formula	symmetry	functional	remark	result	measured
Dy6Cu16Al7	Fm-3m	DFT-r2SCAN	metallic, and in good metals electrons carry most of the heat	Pugh ratio (K/G) 1.72; longitudinal acoustic velocity 4.84 km/s; sound velocity vT (shear mode) 2.77 km/s; mean acoustic wave velocity 3.08 km/s; Debye temp. 365 K; minimal lattice thermal conductivity (k_min) 0.92 W/(m·K)	-
L12 Ni3Ge	Pm-3m	DFT-r2SCAN	-	C11 313 GPa; C12 167 GPa; C44 120 GPa	C11 263 GPa (single crystal), C12 143 GPa (single crystal), C44 103 GPa (single crystal)
LiSmCu2P2	P-3m1, trigonal	DFT-r2SCAN	-	mean Li Bader volume 3.1 Å³; mean Sm Bader volume 17.6 Å³; mean Cu Bader volume 13.7 Å³; mean P Bader volume 21.9 Å³	-
C17H12FNO	P-1, triclinic	r2SCAN + spin-orbit coupling	-	r2SCAN+SOC band gap 2.87 eV	-
ThCu4Si3	P4/mmm, tetragonal	DFT-r2SCAN	-	bare conduction-electron plasma energy Ep 5.12 eV; minimum Drude plasma frequency over polarization directions 3.84 eV; lowest-energy plasmon 16.20 eV; solar-weighted absorptance of an optically thick sample 44 %; light transmittance τv of a 10 nm layer 23 %; width of the photon-energy range with hyperbolic dispersion 0.00 eV	-
SrGe2S5	Fd-3m	r2SCAN + spin-orbit coupling	-	r2SCAN+SOC band gap 2.58 eV	-
EuReH9	P63/mmc	DFT-r2SCAN	-	NV (300 K) 7.4e+20 cm^-3; VB1–VB2 splitting in the spin channel of the VBM 0.00 eV	-
Ta4WMn5	P4/mmm, tetragonal	DFT-r2SCAN	-	plasma energy 4.07 eV; √⟨v_F²⟩ 5.70 ×10⁵ m/s; ρ0λ product 17.4 ×10⁻¹⁶ Ω m²; minimum plasma frequency 3.25 eV; max. plasma freq. 4.42 eV; ρλ product along the best axis 14.6 ×10⁻¹⁶ Ω m²	-
Ba2CaCuMn2F14	C2/c, monoclinic	r2SCAN+U	-	C46 -0.2 GPa	-
Sc2CrRu3	P63/mmc, hexagonal	DFT-r2SCAN	-	Re εr at 633 nm wavelength -7.8; imaginary part of the dielectric function at 633 nm 32	-
TiV2Sn	P42/mmc, tetragonal	DFT-r2SCAN	-	density of states at the Fermi level with spin-orbit coupling 0.66 per eV per atom	-
NbMo2O6	P42nm, tetragonal	r2SCAN+U	-	electron occupation of the 4d subshell per niobium atom 2.5; mean energy of the filled niobium 4d states measured from the valence band edge -5.53 eV; electron occupation of the 4d subshell per molybdenum atom 3.9; mean energy of the filled molybdenum 4d states measured from the valence band edge -3.53 eV; electron occupation of the 2p subshell per oxygen atom 4.9; mean energy of the filled oxygen 2p states measured from the valence band edge -4.36 eV	-
W3Mo5	Pmm2	DFT-r2SCAN	-	plasma energy 7.73 eV; √⟨v_F²⟩ 8.63 ×10⁵ m/s; ρ0λ product 7.49 ×10⁻¹⁶ Ω m²; minimum plasma frequency 7.67 eV; max. plasma freq. 7.84 eV; ρλ product along the best axis 7.24 ×10⁻¹⁶ Ω m²	-
TiMoAl2	P4/mmm, tetragonal	DFT-r2SCAN	-	electron occupation of the 3d subshell per titanium atom 2.9; band center ε_3d − EF of occupied Ti states -1.95 eV; electron occupation of the 4d subshell per molybdenum atom 5.5; band center ε_4d − EF of occupied Mo states -2.30 eV; electron occupation of the 3p subshell per aluminum atom 2.3; band center ε_3p − EF of occupied Al states -3.61 eV	-
NaZnCl3	C2/c, monoclinic	r2SCAN+rVV10	-	effective mass of electrons 0.47 m_0	-
PdPt2In4	R-3m, rhombohedral	DFT-r2SCAN	-	plasma energy 6.04 eV; √⟨v_F²⟩ 8.22 ×10⁵ m/s; ρ0λ product 11.7 ×10⁻¹⁶ Ω m²; minimum plasma frequency 5.28 eV; max. plasma freq. 6.39 eV; ρλ product along the best axis 11.0 ×10⁻¹⁶ Ω m²	-
Ti2RhAu	P4/mmm, tetragonal	DFT-r2SCAN	-	Re εr at 633 nm wavelength -4.6; imaginary part of the dielectric function at 633 nm 16	-
BaGdAgSe3	Cmcm	r2SCAN+rVV10	-	mean Ag Bader volume 20.3 Å³; mean Ba Bader volume 26.9 Å³; mean Gd Bader volume 17.4 Å³; mean Se Bader volume 32.5 Å³	-
Tl2Sc2SnSe6	C2/m, monoclinic	r2SCAN+rVV10	-	effective mass of electrons 0.63 m_0	-
LiTlMoO4	Cm, monoclinic	DFT-HSE06	-	calculated direct band gap 5.06 eV; calculated energy gap including spin-orbit interaction 4.57 eV; calculated minimum vertical band gap in the presence of SOC 4.99 eV	-
Li4Fe3AlO8	R-3m, rhombohedral	r2SCAN+U shifted to the HSE06 gap	-	no(589 nm) 2.10; refractive index at 589 nm for light polarized along c 1.94	-
Au2PdIn	F-43m, cubic	DFT-r2SCAN	-	wavelength of the dip in R(λ) 460 nm; R at the reflectance dip 32 %	-
Hf2NbGa2	P4/mbm, tetragonal	DFT-r2SCAN	-	smallest gallium–gallium separation d_min 2.50 Å; shortest Hf–Ga bond length 2.69 Å; shortest Nb–Ga bond length 2.80 Å	-
MoO2IBr	Cc, monoclinic	r2SCAN+rVV10	-	formation energy per atom -1.33 eV per atom	-